[DFT (PBE)] skutterudite RhSb₃: volume per atom = 25.7 Å^3/atom; vs experimental value: volume 24.59 Å³/atom (diffraction)
[PET-MAD (a learned potential that was trained on r²SCAN), at its own relaxed structure and not DFT's] rocksalt YN (Fm3̄m, no. 225): volume per atom = 14.8 Å^3/atom; vs experimental value: volume 14.50 Å³/atom (diffraction)